Computed values

[r2SCAN] SrPtAs (No. 194): cell volume per atom = 23.7 A^3/atom
[HSE12s] GdRbO2 (No. 166): cell volume per atom = 20.2 A^3/atom [measured: volume = 17.79 Å³/atom (diffraction)]
[HSE12] ordered Cs0.5K0.5Br (No. 166), under 3 GPa pressure: cell volume per atom = 36.4 A^3/atom
[PBEsol] VNiSi (P63/mmc): cell volume per atom = 11.7 A^3/atom
[OFR2] ordered HgS0.75Te0.25 (No. 38): cell volume per atom = 27.9 A^3/atom
[r2SCAN] In2AlGaN2Sb2 (No. 6): cell volume per atom = 22.2 A^3/atom
[LDA] Pd3Zn (No. 139): cell volume per atom = 13.9 A^3/atom
[r2SCAN] PdNi2AgIn2 (No. 65): cell volume per atom = 17.8 A^3/atom
[PBEsol] Hf2Nb2Ga (No. 139): cell volume per atom = 18.4 A^3/atom
[HSE06] SrMg2Sb2 (No. 139): cell volume per atom = 29.3 A^3/atom [measured: SrMg2Sb2 (P-3m1): volume = 29.96 Å³/atom (diffraction)]
[r2SCAN0] cassiterite (stannic oxide), under 4.5 GPa pressure: cell volume per atom = 11.6 A^3/atom [measured: SnO2 (P42/mnm) at ambient pressure: volume = 11.92 Å³/atom (diffraction)]
[HSE12] Lu8Si5C (I-4): cell volume per atom = 21.6 A^3/atom